DFT results

compound & symmetry & case & expt. & method & remark & result \\
\hline
Sb2AsPO10 & C2 & - & - & DFT (PBE) & - & minimum first-shell distance around P 1.553 Å; longest P–neighbour distance in the first coordination sphere 1.560 Å \\
Ag4Sn & Ccce & - & - & DFT (PBEsol) & - & average DOS within approximately ±0.2 eV of the Fermi level 0.388 states/eV per atom \\
CuCdZn4O6 & Cm & - & - & SevenNet-l3i5 (machine-learned potential) & - & isotropic shear modulus μ (Hill approximation) 26.55 GPa; polycrystalline Young's modulus (Hill) 73.98 GPa; Poisson's ratio from the Hill-averaged bulk and shear moduli 0.393; longitudinal wave velocity of the polycrystalline aggregate 5.162 km/s; aggregate shear-wave velocity V_S 2.166 km/s; Debye temperature from elastic constants 309.8 K \\
In5AlN6 & Cm & - & - & DFT (PBE) & - & atomic volume 15 Å^3/atom \\
Li2InPb & Fm-3m & - & - & SevenNet-l3i5 (machine-learned potential) & - & softest optical mode frequency at q = 0 (negative if unstable) 60.55 cm⁻¹ \\
Gd2AuGa6Si4 & R-3m & - & - & PBE+U & - & atomic volume 21 Å^3/atom \\
CoFe & P-6m2 & +2% uniaxial strain along [0001] & unstrained CoFe (Pm-3m): volume 11.66 Å³/atom (diffraction) & DFT (PBE) & doubtful & atomic volume 10 Å^3/atom \\
NbNiV2Si4 & Pmm2 & - & - & DFT (PBEsol) & - & E_f -0.4 eV/atom \\